First-principles data

We ran rVV10 on SnSSe [R3m, no. 160] and found that its DOS within ~0.2 eV of EF is 0.334 states/eV per atom and its average vF is 5.659 10⁵ m/s.
When Fe3Co4PtNi4 [Pmm2, no. 25] is calculated with vdW-DF-C09, the DOS within ~0.4 eV of EF is 0.914 states/eV per atom, the DOS spin polarization near EF is -38.45 % and the largest on-site spin moment is 2.707 Bohr magnetons.
When MgCdZn2O4 [P3m1, no. 156] (at a pressure of 16 GPa) is calculated with MACE-MPA-0+D3(BJ) (machine-learned potential), the cell volume per atom is 11.8 Å³ per atom.
When Hf2NbTi3C6 [C2/m, no. 12] (-3.6% (001) biaxial strain) is calculated with r2SCAN, the cell volume per atom is 10.5 Å³ per atom.
We ran PBE on a freestanding sheet of ordered HfTe1.5S1.5 (remark: doubtful) and found that its vacuum work function is 4.85 eV.
We ran GFN1-xTB (tight binding) on ordered AlSb0.25As0.75 [P-43m, no. 215] (+1.5% (001) biaxial strain) and found that its lowest ω_opt(Γ) (< 0 if imaginary) is 14.93 cm⁻¹.
We ran PBE on AlGa2N3 [P-3m1, no. 164] and found that its Voigt–Reuss–Hill shear modulus is 154.7 GPa, its polycrystalline Young's modulus (Hill) is 377.2 GPa, its second-order elastic constant C11 is 487.1 GPa, its second-order elastic constant C12 is 116.2 GPa and its second-order elastic constant C13 is 68.84 GPa.
When CoVO4 [Cmmm, no. 65] (+1% biaxial strain parallel to (010), zero out-of-plane strain) is calculated with PBEsol, the DOS within ~0.2 eV of EF is 0.518 states/eV per atom, the E_strain is 3.756 meV/atom and the average in-plane stress (tensile positive) is 6.877 GPa.
We ran PBEsol on A15 Nb3Al (+1% biaxial strain parallel to (110), zero out-of-plane strain) and found that its DOS within ~0.2 eV of EF is 1.444 states/eV per atom and its average in-plane stress (tensile positive) is 2.974 GPa.
We ran PBEsol on Y2ScAlO6 [P-6m2, no. 187] (+1% biaxial strain parallel to (0001), zero out-of-plane strain) and found that its lowest ω_opt(Γ) (< 0 if imaginary) is 101.2 cm⁻¹.
We ran MACE-MPA-0 (machine-learned potential) on ZnGeN2 [P2_1/c, no. 14] (+1.5% (001) biaxial strain) and found that its E_strain is 4.557 meV/atom and its average in-plane stress (tensile positive) is 3.832 GPa.
We ran SevenNet-l3i5 (machine-learned potential) on MnMoN2 [P-6m2, no. 187] (+2% (11-20) biaxial strain) and found that its E_strain is 12.05 meV/atom and its average in-plane stress (tensile positive) is 9.711 GPa.
When Mn2Co3Pt3 [P-4m2, no. 115] is calculated with RPBE (remark: doubtful: it includes the strain energy of another functional's geometry), the formation energy per atom is -0.16 eV atom⁻¹.
We ran PBE on WTi2VO8 [C2/m, no. 12] and found that its formation energy per atom is -2.55 eV atom⁻¹.
When GaBNAs [P-6m2, no. 187] (in the AlBNAs lattice) is calculated with PET-MAD-S 1.6+D3(BJ) (machine-learned potential) (remark: without LO-TO splitting), the highest Γ-point phonon frequency is 952 cm⁻¹.
We ran PBE on rock-salt CaS [Fm-3m, no. 225] (under uniaxial strain of +1% in the [001] direction) and found that its ε(0) is 12.4. In experiments on unstrained CaS (Fm-3m), the static permittivity is 9.3.
When InAlPAs [P3m1, no. 156] is calculated with PET-OMAD-S (machine-learned potential), the formation energy per atom is -0.33 eV atom⁻¹.
When YbMg2Sb2 [P-3m1, no. 164] (+0.75% (0001) biaxial strain) is calculated with PET-OMat-S (machine-learned potential) (remark: doubtful: it relaxed to a cell whose proportions differ from the given one's by over 8%), the lowest ω_opt(Γ) (< 0 if imaginary) is 84.14 cm⁻¹.
When a freestanding sheet of BSb is calculated with r2SCAN (remark: without LO-TO splitting), the highest Γ-point phonon frequency is 724 cm⁻¹.
We ran PBEsol on CuPt-ordered Ga0.5Al0.5As [R3m, no. 160] (at a pressure of 0.5 GPa) and found that its theoretical E_gap is 0.85 eV.
We ran PBE on CuMnSe2 [R-3m] and found that its DOS within ~0.2 eV of EF is 0.269 states/eV per atom, its average vF is 6.781 10⁵ m/s, its DOS spin polarization near EF is 93.86 % and its largest on-site spin moment is 3.921 Bohr magnetons.
We ran LDA on InSc2AlO6 [R3, no. 146] (+1.5% (0001) biaxial strain) and found that its lattice constant a is 5.239 angstrom, its c-axis length is 13.66 angstrom, its theoretical density is 5.029 g cm⁻³, its mean nearest-neighbour distance is 1.970 angstrom, its shortest Sc nearest-neighbour distance is 2.029 angstrom and its distance from Sc to its farthest first-shell neighbor is 2.180 angstrom.
When Y6ScInN8 [P2/m, no. 10] is calculated with PET-OMat-S (machine-learned potential), the Voigt–Reuss–Hill shear modulus is 106.2 GPa and the polycrystalline Young's modulus (Hill) is 259.9 GPa.
When KMgSb [P4/nmm, no. 129] (-1.5% (001) biaxial strain) is calculated with rSCAN, the conduction-band effective mass is 0.29 m_0.
When a sheet of Bi4SSe5 is calculated with r2SCAN (remark: doubtful: it includes the strain energy of another functional's geometry), the formation energy per atom is -0.41 eV atom⁻¹.
When Ga2InP2As [P3m1, no. 156] (at a pressure of 6 GPa) is calculated with SevenNet-l3i5 (machine-learned potential), the cell volume per atom is 21.6 Å³ per atom.
We ran revPBE+D3(BJ) on BaSr3Si4N8 [Cm, no. 8] (-1.5% (001) biaxial strain) and found that its conduction-band effective mass is 2.25 m_0.
We ran GW (G0W0@LDA) on tetragonal HfO2 (-2.4% (001) biaxial strain) and found that its theoretical min. direct gap is 6.588 eV. In the lab, unstrained HfO2 (monoclinic, P21/c) shows a smallest direct gap of 5.61 eV (powder, 300 K, diffuse reflectance).
When Sc3InGa2N6 [P3m1] is calculated with PBEsol, the lattice constant a is 3.410 angstrom, the c-axis length is 15.97 angstrom, the theoretical density is 4.885 g cm⁻³ and the mean nearest-neighbour distance is 2.021 angstrom.
We ran PET-OMat-S (machine-learned potential) on MnCoPd3Ni3 [P4mm] (-1% uniaxial strain along [001]) and found that its cell volume per atom is 12.9 Å³ per atom.
We ran SevenNet-0 (machine-learned potential) on AuBS2 [P3m1, no. 156] and found that its lowest ω_opt(Γ) (< 0 if imaginary) is 47.61 cm⁻¹.
We ran r2SCAN on BaSrZrPbO6 [F-43m, no. 216] (remark: doubtful) and found that its reciprocal of the direction-averaged inverse hole effective mass is 1.300 m_0.